Calculated properties

crystal; space group; functional; remark; result; observed
rhombohedral ScF3; R-3c; r²SCAN+rVV10//rev-vdW-DF2; "not checked against measurements; has imaginary modes; counts from a magnetic state of an element, which rev-vdW-DF2 finds nonmagnetic"; formation energy -4.29 eV/atom; ScF3 (ReO3 type, Pm-3m): formation enthalpy -1585.3 kJ/mol (298 K)
Ti2P; P-62m; r²SCAN+rVV10//rev-vdW-DF2; not checked against measurements; formation energy (from solid Ti and black phosphorus) -1.19 eV/atom; -
TiCl4; P21/c; rev-vdW-DF2; "not checked against measurements; has imaginary modes"; formation energy -1.75 eV/atom; -
Ti3B4; Immm; rev-vdW-DF2; not checked against measurements; formation energy -0.96 eV/atom; -
Hf3P2; Pnma; rev-vdW-DF2; not checked against measurements; formation energy (from solid Hf and black phosphorus) -1.18 eV/atom; -
L12 NbZn3; Pm-3m; r²SCAN+rVV10//rev-vdW-DF2; not checked against measurements; formation energy -0.21 eV/atom; -
AlB2-type ScB2; P6/mmm; r²SCAN+rVV10//rev-vdW-DF2; "not checked against measurements; counts from a magnetic state of an element, which rev-vdW-DF2 finds nonmagnetic"; formation energy -0.93 eV/atom; formation enthalpy -307 kJ/mol (298 K, solute-solvent drop calorimetry)
WAl5; P6322; RPBE//rev-vdW-DF2; -; formation energy -0.15 eV/atom; -
TaB2; P6/mmm; r²SCAN; -; formation energy -0.68 eV/atom; formation enthalpy -209.3 kJ/mol (298 K)
VCl4; P21/c; rev-vdW-DF2; "not checked against measurements; open d shells are described poorly without a U"; formation energy -1.30 eV/atom; -
β-PdCl2; -; RPBE//rev-vdW-DF2; "not checked against measurements; counts from a falsely ferromagnetic state of an element; has imaginary modes"; formation energy -0.43 eV/atom; PdCl2 (phase not stated): formation enthalpy -190 kJ/mol, or -0.65625 eV/atom (298 K)
CoO; R3m; optB88-vdW//rev-vdW-DF2; "not checked against measurements; has imaginary modes; open d shells are described poorly without a U"; formation energy -0.91 eV/atom; CoO (Fm-3m): formation enthalpy -1.244 eV/atom (298 K)
tolbachite (CuCl2); -; r²SCAN+rVV10//rev-vdW-DF2; "not checked against measurements; open d shells are described poorly without a U"; formation energy -0.81 eV/atom; formation enthalpy -220 kJ/mol (298 K)
V2N; P-31m; optB86b-vdW on r²SCAN geometries; -; formation energy -1.10 eV/atom; formation enthalpy -264.5 kJ/mol (298 K)
MoB; I41/amd; rev-vdW-DF2; not checked against measurements; formation energy -0.51 eV/atom; formation enthalpy -104 kJ/mol (at 298 K)
V8O; P42/mnm; rev-vdW-DF2; "not checked against measurements; open d shells are described poorly without a U"; formation energy -0.52 eV/atom; -